First-principles data

Within DFT-PBEsol, ordered TiGe0.5Si1.5 in #13 (-2% (001) biaxial strain) is found to have a longest distance from Ti to its first shell of neighbours of 3.208 Å and a strain normal to the (001) plane of 0.502 %.
Within vdW-DF-C09, Ba2AlTaO6 in #123 (+2% biaxial (100) strain at constant perpendicular cell length) is found to have a mean electron effective mass of 0.41 electron masses.
A 2D sheet of VWSe4 was studied in DFT-PBEsol, where its net magnetic moment equals 0.1 μB per atom.
AuCoAs2 in #164 (+3% biaxial (10-10) strain at constant perpendicular cell length) was studied in DFT-PBE, where its mean distance to the nearest neighbour equals 2.526 Å, its shortest distance from Co to its first shell of neighbours equals 2.454 Å and its longest distance from Co to its first shell of neighbours equals 2.743 Å.
Within DFT-PBE, Sr2HfTiO6 in P4/mmm (at 10 GPa) is found to have a lattice constant a of 3.991 Å, a lattice constant c of 7.912 Å, a density of 6.557 g/cm³, a mean distance to the nearest neighbour of 2.116 Å, a shortest distance from Hf to its first shell of neighbours of 1.995 Å and a longest distance from Hf to its first shell of neighbours of 2.058 Å.
Ba2PCl in #166 (uniaxial [1-100] strain of +1.5%) was studied in DFT (LDA), where its lattice constant c equals 21.64 Å, its density equals 4.325 g/cm³, its mean distance to the nearest neighbour equals 3.157 Å, its shortest distance from P to its first shell of neighbours equals 3.118 Å, its longest distance from P to its first shell of neighbours equals 3.132 Å and its mean transverse strain equals -0.522 %. When unstrained Ba2PCl (R-3m) is measured, a = 4.631, c = 22.71 Å (diffraction). When unstrained Ba2PCl (anti-α-NaFeO2 type, R-3m) is measured, the density is 4.01 g/cm³.
HfWO5 in #31 (P = 10 GPa) was studied in PET-MAD-S 1.6 (machine-learned potential), where its volume equals 13 Å³ per atom.
Within PET-OMAD-S (machine-learned potential), ordered Sn0.125Ge0.875 in #215 (keeping the SnSi7 lattice) is found to have a longitudinal speed of sound in a polycrystal of 4.889 km/s, a transverse speed of sound in a polycrystal of 2.324 km/s and an elastic Debye temperature of 279.7 K.
PbHgTe2 in R-3m (at 2 GPa) was studied in optB88-vdW, where its calculated band gap equals 0.0 eV.
Within PET-OMat-S (machine-learned potential), In2HfGeO7 in Cm is found to have a bulk modulus of 117 GPa.
HfMoCN in #6 was studied in DFT-PBEsol, where its volume equals 12 Å³ per atom.
Within DFT-PBE, Fe2GaO4 in #74 (-1.2% (001) biaxial strain) is found to have a volume of 11 Å³ per atom.
BaMn2Sb2 in I4/mmm (-1.2% uniaxial strain along [110]) was studied in DFT-PBE (remark: not the ground state), where its density of states within about 0.2 eV of the Fermi level equals 0.817 states/eV per atom, its spin polarisation near the Fermi level equals -39.59 % and its largest spin moment on one atom equals 4.062 μB. Experimentally, BaMn2Sb2 (I4/mmm) has an ordered moment of 3.83 μB (for Mn, at 6 K, by neutron diffraction, on a single crystal).
Within revTPSS, ScTaSb2Cl2 in #10 (P = 8 GPa) is found to have a calculated band gap of 0.0 eV.
Gd2O2Se in #164 was studied in HSE03, where its net magnetic moment equals 2.8 μB per atom.
Fe2Ni in #139 (P = 1.5 GPa) was studied in WC, where its density of states within about 0.2 eV of the Fermi level equals 0.763 states/eV per atom, its mean Fermi velocity equals 3.741 10⁵ m/s, its spin polarisation near the Fermi level equals -30.81 % and its largest spin moment on one atom equals 2.491 μB.
Within Stillinger-Weber (force field), ordered ZnSe0.5Te0.5 in #115 (-0.5% (100) biaxial strain) is found to have a volume of 25 Å³ per atom.
In2Ga in #63 was studied in DFT (LDA), where its volume equals 22 Å³ per atom.
Within DFT-PBEsol, BN in #216 (+3% (111) biaxial strain) is found to have a lowest optical phonon at the zone centre (negative if imaginary) of 944.6 cm⁻¹, a mean electronic relative permittivity of 4.692, a long-wavelength refractive index (mean over directions) of 2.166 and a birefringence (extraordinary less ordinary index) of -0.049. When unstrained BN (cubic (zincblende), F-43m) is measured, the refractive index is 2.117 (at 589 nm, 300 K). When unstrained BN (hexagonal layered (hBN), P63/mmc) is measured, the size of the birefringence is 0.9 (single crystal, at 250 nm, optically negative, imaging spectroscopic ellipsometry). When unstrained BN (zincblende, F-43m) is measured, the electronic permittivity is 4.5.
Within PET-OMat-S (machine-learned potential), Al3As2Sb in #156 is found to have a lowest optical phonon at the zone centre (negative if imaginary) of 38.25 cm⁻¹.
Within optB86b-vdW, AlB2N3 in #8 (remark: doubtful) is found to have a hole mass (harmonic mean over directions) of 1.087 m_e.
Within PET-OMat-S (machine-learned potential), Ga2Al3SbAs4 in #119 is found to have a lowest optical phonon at the zone centre (negative if imaginary) of 55.51 cm⁻¹.
Within DFT-PBEsol, MoNiSi in #216 is found to have a density of states within about 0.2 eV of the Fermi level of 1.232 states/eV per atom, a mean Fermi velocity of 2.114 10⁵ m/s, a spin polarisation near the Fermi level of 13.82 % and a largest spin moment on one atom of 0.643 μB.
Within DFT-r2SCAN, LaBiAl2O6 in R32 is found to have a volume of 11 Å³ per atom.
Within DFT-PBE, EuAgBi in #194 (+3% biaxial (0001) strain at constant perpendicular cell length) (remark: doubtful) is found to have a density of states within about 0.2 eV of the Fermi level of 0.158 states/eV per atom and a spin polarisation near the Fermi level of 41.98 %.
Within HSE03, tetragonal BaTiO3 in P4mm (-2.4% biaxial strain in the (001) plane) is found to have a calculated smallest direct gap of 3.850 eV. In the lab, unstrained BaTiO3 (tetragonal, P4mm) shows a smallest direct gap of 3.05 eV (single crystal, 298 K, from k^2 extrapolation, optical absorption edge).
A 2D sheet of Sn3ZnO4 was studied in HSE06@PBE (remark: doubtful), where its ionization potential equals 6.0 eV.
Hf2Zr2Ti3N7 in #160 (+0.75% (0001) biaxial strain) was studied in DFT (LDA), where its density of states within about 0.4 eV of the Fermi level equals 0.349 states/eV per atom, its energy relative to the unstrained cell equals 1.775 meV/atom and its mean in-plane stress, positive in tension equals 3.700 GPa.
BaTiTe3 in #194 was studied in SevenNet-0 (machine-learned potential), where its elastic constant C44 equals 1.59 GPa, its Poisson's ratio (Hill average) equals 0.446, its longitudinal speed of sound in a polycrystal equals 2.396 km/s, its transverse speed of sound in a polycrystal equals 0.751 km/s and its elastic Debye temperature equals 80.10 K.
SnGeSi2O8 in #5 (+1.2% (100) biaxial strain) was studied in MACE-MPA-0 (machine-learned potential), where its volume equals 17 Å³ per atom.
SnPbSi in Cm (on the lattice of SnGeSi) was studied in DFT-PBEsol (remark: doubtful), where its density of states within about 0.2 eV of the Fermi level equals 0.066 states/eV per atom.
CSi3 in #115 was studied in MACE-MPA-0 (machine-learned potential) (remark: doubtful: it relaxed to a cell whose proportions differ from the given one's by over 8%), where its elastic constant C44 equals 60.24 GPa.